Computed values

[r²SCAN+U] V3MgO6 (space group P1, #1): volume = 11.2 Å³/atom
[r²SCAN+rVV10] ordered CdSn0.5Si0.5As2 (space group I-42m, #121): volume = 25.7 Å³/atom
[DFT-r2SCAN] TaBa2Li3N4 (space group C2/c, #15): volume = 15.4 Å³/atom
[DFT-r2SCAN] Pd3NdS4 (space group Pm-3n, #223): volume = 19.1 Å³/atom
[DFT-r2SCAN] Pa2PbO6 (space group P-3m1, #164): volume = 14.3 Å³/atom
[DFT-r2SCAN] MnAl2Se2S2 (space group C2): volume = 23.4 Å³/atom
[DFT-r2SCAN] Y2GeWO8 (space group I-4): volume = 11.9 Å³/atom
[DFT-r2SCAN] Sr4MgRe2O12 (space group R-3m): volume = 12.5 Å³/atom
[DFT-r2SCAN] ordered MgSn0.5Si0.5P2 (space group I-4, #82): volume = 22.9 Å³/atom
[r²SCAN+U] γ-MnO2H: volume = 8.5 Å³/atom; vs expt.: volume = 8.45 Å³/atom (diffraction)
[r²SCAN+U+rVV10] CoS2O6F2 (space group P-3, #147): volume = 12.9 Å³/atom
[DFT-r2SCAN] FeTe2 (space group Pa-3, #205): volume = 24.7 Å³/atom; vs expt.: FeTe2 (Pnnm): volume = 21.44 Å³/atom (diffraction)
[r²SCAN+U] NiCaLiF6 (space group P-31c, #163): volume = 12.1 Å³/atom
[r²SCAN+U] CrLaSrO4 (space group I4mm, #107): volume = 13.3 Å³/atom
[DFT-r2SCAN] Zn2SrO3 (space group Immm, #71): volume = 12.3 Å³/atom
[DFT-r2SCAN] Mg3CaCs4F12 (space group R-3m, #166): volume = 16.8 Å³/atom; vs expt.: volume = 16.65 Å³/atom (293 K, diffraction)
[DFT-r2SCAN] Ruddlesden–Popper TiLaKO4: volume = 14.2 Å³/atom; vs expt.: volume = 14.20 Å³/atom (298 K, diffraction)
[r²SCAN+rVV10] ZrTiSe4 (space group P2/m): volume = 23.9 Å³/atom; vs expt.: volume = 23.13 Å³/atom (diffraction)
[DFT-r2SCAN] SrAg2O2 (space group I41/amd): volume = 16.7 Å³/atom
[DFT-r2SCAN] AlLiK2P2 (space group Ibam, #72): volume = 23.0 Å³/atom
[DFT-r2SCAN] Sm2O2Te (space group I4/mmm, #139): volume = 20.4 Å³/atom; vs expt.: volume = 20.23 Å³/atom (diffraction)
[r²SCAN+U] Ce3B2O6Cl3 (space group P63/m, #176): volume = 15.4 Å³/atom; vs expt.: volume = 15.21 Å³/atom (diffraction)
[r²SCAN+rVV10] SnCdCuAgSe4 (space group I-4, #82): volume = 25.8 Å³/atom
[DFT-r2SCAN] Ba4NaB3N6 (space group Im-3m, #229): volume = 17.7 Å³/atom; vs expt.: volume = 17.72 Å³/atom (diffraction)